Computed values

In experiments on unstrained NaRhO2 (R-3m), a = 3.097, c = 15.527 Å (diffraction).
Q: What does PBEsol give for O3-NaRhO2 (at a (0001) biaxial strain of -3%)?
A: The unit cell dimension a is 3.028 Å and the unit cell dimension c is 15.68 Å.

Task: estimate the r2SCAN result for the (11-20) surface of CuPt-ordered InGaSb2 in R3m (9.1 Å film).
Answer: mean nearest-neighbour (NN) spacing 2.697 Å, film thickness measured between the outermost atomic centers 7.655 Å and separation of the closest pair of atoms 2.644 Å

Measurements on bulk Sn (α (gray tin)) find a band gap of 0.0 eV.
Q: What does r2SCAN give for a (111)-oriented face-centered cubic Sn surface (slab thickness = 13.9 Å)?
A: The calculated bandgap is 0.0 eV.

Q: What does LDA give for a sheet of C in Fmmm (3 layers) (remark: doubtful)?
A: The cleavage energy Ecl is 0.2 J m⁻².

In experiments on undoped InGaO3 (β-Ga2O3 type, C2/m), the band gap is 3.3 eV (approximate).
Task: estimate the PBE+D3 result for a hydrogen-for-oxygen substitution (H(O)) (2-fold site) in InGaO3 in R32, #155 (16.7% H doping).
Answer: calculated largest eigenvalue gap in the neighborhood of the Fermi level 2.236 eV and calculated gap between the highest occupied and lowest unoccupied levels 0.000 eV

Task: estimate the PBE+D3(BJ) result for a sheet of Bi2InSb3Te9 in Cm (1 layer) (remark: doubtful).
Answer: conduction band minimum below the vacuum level 4.5 eV

Q: What does r2SCAN give for a germanium-for-antimony substitution (Ge(Sb)) (site 1 of 5) in ordered Ga0.4Al0.6Sb in Cm, #8 (site fraction 1/15)?
A: The unit cell dimension a is 7.524 Å, the unit cell dimension b is 4.348 Å, the unit cell dimension c is 17.82 Å, the ⟨dNN⟩ (dopant site, 4-fold coordination) is 2.478 Å and the volumetric strain based on volume per atom is -1.502 %.

Q: What does PBEsol give for a (010) film of GaAl2P3 (about 12 Å thick ({110} on the underlying cubic axes))?
A: The IP is 5.6 eV.

Task: estimate the PBEsol result for a (001)-oriented LaMnSi2 surface in Cmcm, #63 (slab thickness = 8.0 Å).
Answer: mean density of states in a window of roughly ±0.2 eV centred on EF 0.640 states/eV per atom, spin polarization around the Fermi energy -11.67 % and maximum atom-resolved spin moment 2.670 μB

Q: What does r2SCAN give for ZrS2 in Pca2_1, #29?
A: The cell volume per atom is 20 Å^3/atom.

Task: estimate the PBEsol+SOC result for a (110)-oriented bcc In surface (slab thickness = 16.2 Å).
Answer: mean density of states in a window of roughly ±0.2 eV centred on EF 0.554 states/eV per atom

Q: What does PBE give for a (110)-oriented ordered Zn0.5Cd0.5O surface in P4/mmm, #123 (slab thickness = 6.9 Å)?
A: The mean nearest-neighbour (NN) spacing is 2.196 Å, the film thickness measured between the outermost atomic centers is 4.804 Å and the separation of the closest pair of atoms is 2.089 Å.

Measurements on ZrN (Fm-3m) find a formation enthalpy of -365.3 kJ/mol, or -1.8928 eV/atom (298.15 K).
Q: What does rVV10 give for rock-salt ZrN in Fm-3m (remark: doubtful: it includes the strain energy of another functional's geometry)?
A: The formation energy per atom is -1.8 eV/atom.

Measurements on CsNiCl3 (P63/mmc) find a volume of 25.93 Å³/atom (100 K, diffraction).
Task: estimate the PBE result for CsNiCl3 in P6_3/mmc, #194.
Answer: cell volume per atom 28 Å^3/atom

When In0.5Ga0.5N (alloy, wurtzite, P63mc) is measured, the band gap is 1.75 eV (film, 295 K, optical absorption).
Q: What does PBE give for a (110)-oriented ordered In0.5Ga0.5N surface in I-42d, #122 (slab thickness = 6.8 Å)?
A: The calculated bandgap is 0.8 eV.

Q: What does PBEsol give for Ga substituting for Ge (4-fold site) in Ge5SiN8 in F-43m (1 in 10)?
A: The net spin magnetisation per cell is 0.929 μB and the maximum atom-resolved spin moment is 0.086 μB.

Q: What does r2SCAN give for a (010)-oriented Ti3Cu2Al surface in Pmmn, #59 (slab thickness = 8.3 Å)?
A: The work function φ is 4.1 eV.

Task: estimate the PBE result for a (0001)-oriented ilmenite-type ZnSnO3 surface (slab thickness = 14.3 Å).
Answer: mean nearest-neighbour (NN) spacing 2.018 Å, film thickness measured between the outermost atomic centers 12.18 Å and separation of the closest pair of atoms 1.911 Å

Q: What does revTPSS give for WMoTeSSe2 in Pm, #6?
A: The directional harmonic mean hole mass ⟨1/mh*⟩⁻¹ is 1.048 m₀.

Task: estimate the LDA result for the (100) surface of SrSnP in P4/nmm (10.8 Å film) (remark: doubtful: it includes the strain energy of another functional's geometry).
Answer: surface energy 0.9 J m⁻²

Task: estimate the r2SCAN+D3(BJ) result for BiSb5Se2Te7 in Cm, #8.
Answer: unit cell dimension a 20.69 Å, unit cell dimension b 4.242 Å, unit cell dimension c 14.17 Å, ρ 6.456 g/cm³, mean nearest-neighbour (NN) spacing 2.962 Å and cell angle beta (conventional cell) 129.4 deg

Q: What does PBEsol give for a (001)-oriented film of Cr (about 10 Å thick, with manganese in place of the outermost chromium) (remark: doubtful)?
A: The mean density of states in a window of roughly ±0.2 eV centred on EF is 0.572 states/eV per atom, the spin polarization around the Fermi energy is 5.66 % and the maximum atom-resolved spin moment is 3.334 μB.

Q: What does PBE give for a (11-20)-oriented ordered Si1.5Sn0.5C surface in P3m1, #156 (slab thickness = 7.0 Å)?
A: The mean density of states in a window of roughly ±0.2 eV centred on EF is 0.178 states/eV per atom.

Task: estimate the RPBE result for a nanosheet of Nb3VS4Se4 (remark: doubtful: it includes the strain energy of another functional's geometry).
Answer: alloy formation energy referenced to the corresponding VSSe and NbSSe sheets 0.720 meV atom⁻¹